Formula, Symmetry, Case, Method, Cell volume per atom [Å^3/atom], expt.
TlRuCrO6, P312, -, r²SCAN, 11.7, -
C2H8FN4O4P, Cc, under uniaxial strain of -1.6% in the [001] direction, rVV10, 9.3, "unstrained C2H8FN4O4P (Cc): volume = 9.40 Å³/atom (120 K, diffraction)"
Co2 Ni1 Si3 Ti3, P3m1, -, BEEF-vdW, 14.6, -
Al5 As3 In1 P3, P3m1, under uniaxial strain of -1.5% in the [11-20] direction, PBEsol, 22.3, -
C6N6O3, P21, at 2 GPa, rVV10, 11.4, -
Au3 Co3 Fe1, Cm, -, EAM (force field), 13.6, -
RuGe2, P4/mmm, -, MACE-MPA-0 (machine-learned potential), 16.2, -
Cu3 Li4, I4/mmm, -, PBEsol, 13.6, -